First-principles data

We ran SevenNet-l3i5 (machine-learned potential) on KAgTe (potassium silver telluride) (space group No. 189) and found that its volume is 28.9 Å³/atom.
We ran r2SCAN meta-GGA on the Sc-Ru-Cd compound Sc2RuCd2 (space group No. 139) and found that its volume is 19.5 Å³/atom.
When alpha-NiS (space group P63/mmc) is calculated with r2SCAN meta-GGA, the volume is 13.1 Å³/atom. As measured, it has a volume of 13.60 Å³/atom (diffraction).
When Mg3Pd6AgAu2 (space group C2/m) is calculated with GGA-PBEsol, the volume is 15.5 Å³/atom.
We ran AM05 on Ti2ZnN MAX phase ((0001) biaxial strain, ε = +1%) and found that its volume is 13.0 Å³/atom.
When the Co-Al compound Co2Al5 (space group No. 12) is calculated with r2SCAN+rVV10, the volume is 12.9 Å³/atom. When Co2Al5 (P63/mmc) is measured, the volume is 13.67 Å³/atom (diffraction).
When Sc4PS4 (space group No. 87) is calculated with SevenNet-0 (machine-learned potential), the volume is 20.0 Å³/atom.
We ran r2SCAN meta-GGA on Ga2B5N6P (space group No. 160) and found that its volume is 8.3 Å³/atom.
We ran HSE06 hybrid DFT on sodium gallate (space group No. 166) and found that its volume is 12.3 Å³/atom. Measurements on NaGaO2 (Pna21) find a volume of 13.12 Å³/atom (diffraction).
When tetragonal strontium carbide (space group No. 139) ((110) biaxial strain, ε = +1.2%) is calculated with SevenNet-l3i5 (machine-learned potential), the volume is 19.7 Å³/atom. As measured, unstrained SrC2 (I4/mmm) has a volume of 19.09 Å³/atom (diffraction).
When InGa3N3As (space group No. 8) is calculated with HSE06 hybrid DFT, the volume is 14.7 Å³/atom.
We ran GGA-PBEsol on Ag3AlGa2Se6 (space group C2) and found that its volume is 24.2 Å³/atom.
When the Ca-Mg-Zn-Al compound CaMgZnAl (space group No. 216) (6 GPa) is calculated with DFT-LDA, the volume is 17.9 Å³/atom.
When MoTiSiC3 (space group No. 156) is calculated with HISS, the volume is 11.8 Å³/atom.
We ran HSE06 hybrid DFT on the Au-Cu compound Au2Cu3 (space group No. 139) (3 GPa) and found that its volume is 13.9 Å³/atom.
We ran PET-MAD-S 1.6 (machine-learned potential) on RbPBr6 (space group No. 12) (remark: doubtful: it relaxed to a cell whose proportions differ from the given one's by over 8%) and found that its volume is 34.2 Å³/atom.
We ran BEEF-vdW on ordered In0.75Al0.25Sb0.5As0.5 (space group No. 160) ((0001) biaxial strain, ε = +2.4%) and found that its volume is 33.1 Å³/atom.
We ran r2SCAN meta-GGA on LaYMn2Os2P4 (space group No. 21) and found that its volume is 16.0 Å³/atom.
We ran N12 on GaAl3AsSb3 (space group Amm2) (at 4 GPa) and found that its volume is 25.5 Å³/atom.
When ordered Ga2.5Al0.5N2As (space group No. 156) is calculated with HISS, the volume is 14.2 Å³/atom.
We ran r2SCAN+SOC on Sn7Ge3PbSi (space group No. 156) (3 GPa) and found that its volume is 29.5 Å³/atom.
We ran optB88-vdW on TiPt2S3Se3 (space group No. 156) ((0001) biaxial strain, ε = -3%) and found that its volume is 20.9 Å³/atom.
When the W-Cu-Pt-Ni compound WCuPtNi (space group No. 119) is calculated with PET-OMat-S (machine-learned potential), the volume is 13.5 Å³/atom.
We ran LAK on Heusler ZrNi2Al and found that its volume is 14.6 Å³/atom.